Compound, Symmetry, Case, measured, Theory, Remark, Result
AuCsClF₂, #12, -, -, PET-MAD-S 1.6 (machine-learned potential), -, volume 27.0 Å³/atom
Ag₂Ca₃Ba₂, #12, "(110) face, 4.2 Å film", -, r²SCAN, -, density of states within about 0.2 eV of the Fermi level 0.965 states/eV per atom
GaFe₅Ti₄, #123, "(110) face, 4.1 Å film", -, r²SCAN, doubtful, surface energy 1.89 J/m2
GdNbO4, C2/c, -, "optical gap 4.93 eV (from a fit that allows for excitons, at an unstated temperature, by diffuse reflectance, on a powder)", PBEsol, -, computed widest gap near the Fermi level 3.297 eV; computed gap between filled and empty levels 3.297 eV
CoHfSi, #62, "Pd_{Co} defect, 1 in 8", -, vdW-DF-cx, doubtful: it includes the strain energy of another functional's geometry, substitution energy 0.06 eV
AlBa₂SiP, #11, "(010) face, 4.3 Å film", -, PBEsol, -, electron affinity 1.64 eV
Nb3Mo3CoAl, R3, "neutral Nb vacancy, 32-atom cell", -, HSE06, -, density of states within about 0.4 eV of the Fermi level 0.627 states/eV per atom; spin polarisation near the Fermi level 9.21 %; net spin moment of the cell 9.962 μB; largest spin moment on one atom 2.260 μB
IrLaCa₂, #62, "(010) face, 4.8 Å film", -, r²SCAN, -, surface energy 0.59 J/m2